DFT results

Compound & Symmetry & Case & experimental value & Theory & Remark & Highest zone-center phonon [cm-1] \\
\hline
BaK2S2 & P-3m1 & - & - & PBEsol & without LO-TO splitting & 199 \\
rhombohedral Ag1 Al3 Ni1 & R3m & - & - & EAM (force field) & without LO-TO splitting & 290 \\
tetragonal ordered PbHf₀.₅Ti₀.₅O₃ & P4/mmm & - & - & SevenNet-l3i5 (machine-learned potential) & without LO-TO splitting & 722 \\
tetragonal As1 Ga3 Sb2 & I-4m2 & under uniaxial strain of -2.4% in the [001] direction & - & r²SCAN & doubtful: the differences between the cells may be largely numerical noise or rounding; without LO-TO splitting & 244 \\
orthorhombic ordered Ga₀.₇₅Al₀.₂₅P & Amm2 & +1.5% (001) biaxial strain & - & PBEsol & without LO-TO splitting & 432 \\
PtS & P42/mmc & +2% biaxial strain in the (001) plane, other dimensions held & - & PBEsol & without LO-TO splitting & 452 \\
trigonal Pb1 S1 Se1 Zn1 & P3m1 & - & - & PET-MAD-S 1.6 (machine-learned potential) & without LO-TO splitting & 307 \\
cubic K1 Nb1 O6 W1 Zn1 & F-43m & - & - & PET-OMat-S (machine-learned potential) & without LO-TO splitting & 683 \\
HfO2 & P42/nmc & at 15 GPa & HfO2 (P21/c) at ambient pressure: highest zone-centre phonon = 773 cm⁻¹ (Raman scattering) & PBE & without LO-TO splitting & 705 \\
tetragonal Hf2 O9 Pb3 Zr1 & P4/mmm & - & - & SevenNet-l3i5 (machine-learned potential) & without LO-TO splitting & 717 \\
PbSi7 & Amm2 & - & - & LDA & without LO-TO splitting & 496 \\
orthorhombic O4 Sc1 Ta1 & Cmc2₁ & - & - & PET-OMat-S (machine-learned potential) & without LO-TO splitting & 941 \\